DFT results

## WTiS4 (Imma), at 20 GPa
DFT-r2SCAN results
remark: doubtful: the average over energy may be far from the value at the Fermi level itself, and can even change the other way
density of states within about 0.4 eV of the Fermi energy: 0.412 states/eV per atom

## Al2SiO5 (Pnnm), -0.75% biaxial strain in the (001) plane
rigid-ion Morse (force field) results
elastic strain energy: 0.944 meV atom⁻¹
direction-averaged in-plane stress σ_ip (positive for tension): -1.943 GPa

## TaWO5 (Amm2)
PET-OMat-S (machine-learned potential) results
remark: without LO-TO splitting
maximum zone-center phonon frequency (no LO-TO splitting): 851 cm^-1

## NaGaSeTe (P63mc)
r2SCAN+rVV10 results
density of states within about 0.2 eV of the Fermi energy: 0.947 states/eV per atom

## ordered MoSe1.25Te0.75 (P3m1), +3.6% biaxial strain in the (0001) plane
PBE+D3(BJ) results
elastic strain energy: 30.32 meV atom⁻¹
direction-averaged in-plane stress σ_ip (positive for tension): 6.134 GPa

## WMoO6 (Imma)
DFT-PBEsol results
computed bandgap energy: 0.16 eV

## monoclinic InGaO3 (C2/m), +0.8% biaxial strain in the (001) plane
DFT (LDA) results
conduction-band effective mass: 0.20 m0

## Al3SbAs2 (P3m1)
GW (G0W0@PBE) results
computed min. direct gap: 1.173 eV

## LaNiP (P63/mmc)
DFT-PBE results
V/N: 19.2 Å^3/atom

## Ge5Sn7 (Pmm2)
PET-OMAD-S (machine-learned potential) results
K_0: 47 GPa

## H3TeCCl3 (P21/c), +2% uniaxial strain along [010]
HSE06@PBE results
computed bandgap energy: 3.95 eV

## β-Ga2O3 (C2/m)
GFN1-xTB (tight binding) results
K_0: 119 GPa
experiment: bulk modulus = 182.6 GPa (single crystal, resonant ultrasound spectroscopy)

## LaB2 (P6/mmm)
PET-MAD-S 1.6 (machine-learned potential) results
remark: without LO-TO splitting
maximum zone-center phonon frequency (no LO-TO splitting): 569 cm^-1

## ZrOS (I-4m2)
DFT-PBEsol results
lattice constant a: 4.747 Å
lattice parameter c: 9.960 Å
density: 4.122 g/cm³
mean nearest-neighbour distance: 2.243 Å
experiment: ZrOS (phase not stated): density = 4.87 g/cm³

## Bi2MnFeO6 (P21/c)
DFT-r2SCAN results
computed k-mesh bandgap (can be wider than the actual bandgap, values under 0.1 eV given as 0): 0.13 eV

## Sr2HfSnO6 (P4/mcc)
DFT-r2SCAN results
conduction-band effective mass: 0.45 m0

## AuCuSn8 (C222)
SevenNet-0 (machine-learned potential) results
remark: without LO-TO splitting
maximum zone-center phonon frequency (no LO-TO splitting): 131 cm^-1

## TiO2-B, -3% biaxial strain in the (001) plane
GFN1-xTB (tight binding) results
V/N: 10.2 Å^3/atom
experiment: unstrained TiO2 (P42/mnm): volume = 10.41 Å³/atom (diffraction)

## Nb2Mo2SSe7 (P3m1), +1% biaxial strain in the (0001) plane
optB88-vdW results
remark: doubtful
density of states within about 0.4 eV of the Fermi energy: 0.383 states/eV per atom

## Pb3SnTe4 (P4/mmm), +1.2% biaxial strain in the (001) plane
DFT-PBE results
conduction-band effective mass: 0.13 m0

## PbZn2SSe2 (P-3m1)
r2SCAN+rVV10 results
V/N: 20.7 Å^3/atom

## anatase-type ZrO2 (I41/amd), -3% biaxial strain in the (110) plane, other dimensions held
DFT-PBEsol results
frequency of the lowest Γ-point optical mode (negative values denote imaginary frequencies): 23.96 cm^-1
mean electronic dielectric constant ε_∞: 4.484
directionally averaged long-wavelength refractive index: 2.117
experiment: unstrained ZrO2 (phase not stated): electronic permittivity = 4.8 (refractive index squared), refractive index = 2.19 (average index)

## CaCu5-type LaCo5 (P6/mmm), +1.5% biaxial strain in the (0001) plane, other dimensions held
DFT-PBE results
magnetization M: 1.16 μB per atom
experiment: unstrained LaCo5 (CaCu5 type, P6/mmm): saturation moment per atom = 1.18 μB

## Ta2Se5 (Cmmm)
DFT-PBE results
formation energy per atom: -0.38 eV/atom